Calculated properties

Pb3Au8Ge (space group No. 115) by GGA-PBEsol (remark: doubtful: the cell and its end members may not have kept one structure) => mixing energy relative to Au2Pb and Au2Ge in the Fd-3m structure -2.063 meV/atom
SnGe (space group No. 166), substitutional antimony on the tin site, 1 in 14 by GGA-PBEsol => energy of substitution 0.15 eV
Zr3AlN (space group Cmcm), neutral Zr vacancy (15-fold site), 30-atom cell by GGA-PBE => maximum host-atom displacement Δr_max 0.139 Å
Sn3GeO8 (space group No. 71), substitutional hydrogen on the oxygen site (site 1 of 3), 1 in 16 by r²SCAN => lattice constant a 6.341 Å, b-axis length 6.632 Å, c 6.687 Å, average distance from the impurity site to the 3 nearest atoms 2.161 Å, change in cell volume per atom 2.425 %
Ga2BiYO6 (space group No. 146) by r²SCAN => harmonic mean of the directional hole effective masses 1.911 m_0
PtHfSSe3 (space group No. 8), two-dimensional crystal, 4 layers by PBE+D3(BJ) (remark: doubtful) => electron affinity χ 4.79 eV
2H delafossite GaCuO2, neutral copper vacancy defect, 32-atom cell, from the pure elements by PET-OMat-S (machine-learned potential) => formation energy 0.79 eV
ZnGeO3 (space group No. 12) by GGA-PBE => Γ-point frequency of the computational cell's topmost phonon branch 732.9 cm-1
Ti3WC4 (space group No. 166) by r²SCAN => mean density of states in a window of roughly ±0.4 eV centred on E_F 0.256 states/eV per atom
TiNi2O4 (space group No. 227) by GGA-PBEsol => volume 10.1 Å³ per atom
CuCa2O2Br2, neutral calcium vacancy defect in a sheet, 28-atom cell, from the pure elements by GGA-PBEsol => formation energy 6.26 eV
stishovite (SiO2) (space group No. 136), (110) facet, 15.0 Å film by PBE+D3 => calculated E_g^dir 3.771 eV; vs observed: bulk SiO2 (P42/mnm): optical gap = 8.75 eV (single crystal, 290 K, optical absorption threshold)
Si4GeC3 (space group No. 215), neutral silicon on the germanium site, 32-atom cell by PBE+D3(BJ) => mean density of states in a window of roughly ±0.4 eV centred on E_F 0.100 states/eV per atom
Al2InP3 (space group No. 156), neutral phosphorus vacancy defect (next to 3 Al and 1 In), under -2.4% of biaxial strain in the (0001) plane ({111} on the underlying cubic axes), 24-atom cell, from the pure elements by GGA-PBEsol => formation energy 3.30 eV
Bi2Fe2CuAu, (001) slab, about 8 Å thick by GGA-PBE => net spin moment 0.91 Bohr magnetons per atom
bcc Fe (space group No. 229), (001) facet, 8.5 Å film by r²SCAN => net spin moment 2.85 Bohr magnetons per atom
Al2AsP (space group No. 156), (11-20) facet, 7.8 Å film by GGA-PBE (remark: doubtful: it includes the strain energy of another functional's geometry) => E_surf 0.70 J m⁻²
ZnO (space group No. 216) by DFT-LDA => G_Hill 40.35 GPa, Hill-averaged Young's modulus 111.7 GPa, elastic constant C11 186.2 GPa, elastic constant C12 147.9 GPa, elastic constant C44 66.11 GPa; vs observed: ZnO (hexagonal, P63mc): shear modulus = 45 GPa (293 K, polycrystal average from single-crystal data); ZnO (wurtzite, P63mc): Young's modulus = 124 GPa
hexagonal La2O2S, (11-20) facet, 10.2 Å film by PBE+D3 => electron affinity χ 1.61 eV
B2 AlNi (space group No. 221), (110) facet, 18.2 Å film by GGA-PBEsol => avg. NN distance r_NN 2.456 Å, z_max − z_min of the slab's atomic positions 16.35 Å, minimum distance between any two atoms 2.390 Å
GeBi2Se2Te2 (space group Pmm2) by MACE-MPA-0 (machine-learned potential) => formation energy per atom -0.15 eV/atom
Al3GaN4 (space group No. 8), (010) facet, 6.3 Å film by GGA-PBEsol => valence band maximum below the vacuum level 5.91 eV
RuGe (space group No. 221), neutral germanium on the ruthenium site, 32-atom cell by r²SCAN => average nearest-neighbor outward relaxation at the defect site 0.075 Å, maximum host-atom displacement Δr_max 0.075 Å
SnTiBa2O6 (space group No. 38), neutral tin vacancy defect, 40-atom cell, from the pure elements by MACE-MPA-0+D3(BJ) (machine-learned potential) => formation energy 9.70 eV